DFT results

When α-Ga2O3 (0001) (R-3c) (6.8-Å-thick slab) is calculated with PBE+D3(BJ), the theoretical direct band gap is 2.959 eV. In experiments on bulk Ga2O3 (α (corundum), R-3c), the smallest direct gap is 5.3 eV. We ran MEAM (force field) on tetragonal CoCu2 (I4/mmm) and found that its elastic modulus C44 is 79.17 GPa, its ν_H is 0.328, its v_L (polycrystal) is 5.237 km s⁻¹, its S-wave velocity of the polycrystalline material is 2.651 km s⁻¹ and its θ_D from elastic constants is 389.9 K. We ran PBE+D4 on the (11-20) surface of wurtzite CdS (P63mc) (8.4 Å film) and found that its IP is 6.1 eV. In the lab, CdS (P63mc) shows an ionisation energy of 7.26 eV (photoemission). When a neutral S-on-Sn antisite defect in trigonal HfS4Sn (P-3m1) (24-atom cell, chemical potentials of the pure elements) is calculated with PET-OMat-S (machine-learned potential) (remark: doubtful: it includes the strain energy of another functional's geometry), the formation energy E_f is 2.9 eV. We ran r2SCAN meta-GGA on Ge substituting for Ga in In3GaBr3 (Pm-3m) (1 in 4) (remark: doubtful) and found that its mean density of states in a window of roughly ±0.4 eV centred on E_F is 0.251 states/eV per atom. When a film, in (001) orientation, of ClIn (thickness t ≈ 9 Å) is calculated with DFT-LDA, the IP is 5.2 eV. When B1 INa (110) (9.1-Å-thick slab) is calculated with r2SCAN meta-GGA, the specific surface energy is 0.2 J/m^2. When a neutral S vacancy (site 4 of 4) in WMo3S4Se4 (Pm) (24-atom cell, from the pure elements) is calculated with GGA-PBE (remark: doubtful: it includes the strain energy of another functional's geometry), the formation energy E_f is 2.9 eV. We ran HSE06@PBE on a sheet of CdGeI4 (Pm) (2 layers) and found that its theoretical direct band gap is 3.091 eV. When K2TaNbO6 (Fm-3m) is calculated with r2SCAN meta-GGA, the theoretical band-gap energy is 2.2 eV. Experimentally, KTa0.5Nb0.5O3 (alloy) has a band gap of 3.6 eV. When orthorhombic Al2AsGa3Sb4 (100) (Imm2) (8.6-Å-thick slab) is calculated with r2SCAN meta-GGA, the IP is 4.9 eV. When ilmenite NiO3Ti (R-3) is calculated with r2SCAN meta-GGA, the maximum local spin moment is 1.627 μ_B. Experiment gives NiO3Ti (R-3) an ordered moment of 2.2 μB (trigonal, for Ni, 4.2 K). When I incorporated on the Se sublattice (next to 3 Hf) in trigonal HfSe4Sn (P-3m1) (1/16 substitution) is calculated with r2SCAN+D3(BJ), the energy of substitution is 0.5 eV. We ran r2SCAN meta-GGA on the (110) surface of zinc-blende ZnS (F-43m) (7.6 Å film) and found that its IP is 6.3 eV. As measured, it has an ionisation energy of 7.5 eV ((110) face, photoemission). When orthorhombic NiSi (Pmmn) is calculated with GGA-PBEsol, the formation energy per atom is -0.5 eV/atom. Experiment gives NiSi (Pnma) a formation enthalpy of -86.3 kJ/mol. We ran GGA-PBE on wurtzite InP (10-10) (3.6-Å-thick slab) and found that its specific surface energy is 0.4 J/m^2. Experiment gives InP (F-43m) a surface energy of 0.86 J/m² ((110) face, fracture surface energy). We ran HSE06 hybrid DFT on a sheet of 2H-SnS2 (P-3m1) (1 layer) and found that its theoretical direct band gap is 2.698 eV. In experiments on bulk SnS2 (CdI2 type, P-3m1), the smallest direct gap is 2.88 eV (single crystal, forbidden direct transitions, optical absorption). When monoclinic CuNi2Ru2 (001) (C2/m) (10.8-Å-thick slab) is calculated with PET-OMat-S (machine-learned potential), the specific surface energy is 3.0 J/m^2. When an isolated sheet of monoclinic HfPtSe2Te2 (Pm) (layer count 1) is calculated with r2SCAN meta-GGA, the theoretical band-gap energy is 0.0 eV. We ran GGA-PBE on YSc2N3 (Immm) and found that its Hill shear modulus is 136.7 GPa, its E_VRH is 327.9 GPa, its ν_H is 0.199, its v_L (polycrystal) is 8.662 km s⁻¹, its S-wave velocity of the polycrystalline material is 5.308 km s⁻¹ and its θ_D from elastic constants is 749.8 K. When wurtzite FH4N (10-10) (3.8-Å-thick slab) is calculated with r2SCAN meta-GGA, the electron affinity is 0.5 eV. When monoclinic NiPt3Si4 (010) (P21/m) (3.5-Å-thick slab) is calculated with r2SCAN meta-GGA, the work function Φ is 4.8 eV. We ran PET-OMAD-S (machine-learned potential) on tetragonal SeTl (101) (I4/mcm) (7.8-Å-thick slab) and found that its specific surface energy is 0.4 J/m^2. When a neutral vacant O site in rhombohedral Li2NbO6Sb (R-3) (40-atom cell, chemical potentials of the pure elements) is calculated with GGA-PBE (remark: doubtful: the cells may differ in a second way, such as a distortion that only some of them made, so their differences needn't come from the stated change), the formation energy E_f is 2.6 eV.